DFT results

According to r²SCAN, ordered In$_{0.75}$Ga$_{0.25}$Sb in I-42m (under uniaxial strain of +2% in the [110] direction) has a volume of 33.9 Å³/atom.

At the rev-vdW-DF2 level, HfSe$_4$Sn in Imm2 shows a volume of 25.8 Å³/atom.

According to r²SCAN, Ca$_2$LaPb$_3$PdPt$_2$ in Amm2 has a volume of 23.9 Å³/atom.

At the r2SCAN+D3(BJ) level, As$_2$CuO$_6$ in P-1 shows a volume of 13.4 Å³/atom.

At the EAM (force field) level, Fe$_5$NiPt$_4$ in Pmmm (biaxially strained by +2.4% in the (001) plane) shows a volume of 12.8 Å³/atom.

At the WC level, LiNbIrTl in F-43m shows a volume of 16.1 Å³/atom.

At the GGA-PBEsol level, ZrRh4Ga3 in R-3m (-2% biaxial strain in the (0001) plane) shows a volume of 14.1 Å³/atom.

According to SG4, B$_2$GeMgN$_4$ in I-42m has a volume of 8.4 Å³/atom.

According to SevenNet-l3i5 (machine-learned potential), Ta3TiRh4Cu16 in P-43m (at 2 GPa) has a volume of 12.7 Å³/atom.

According to r²SCAN, Ag$_2$CaI$_4$ in C2/m has a volume of 37.8 Å³/atom.

As measured, unstrained SiO2 (Cc) has a volume of 14.74 Å³/atom (diffraction). At the non-SCC DFTB (tight binding) level, silica in Cc (biaxially strained by +1.5% in the (001) plane) shows a volume of 14.7 Å³/atom.

According to r²SCAN, Nb7Ti in I4/mmm has a volume of 17.9 Å³/atom.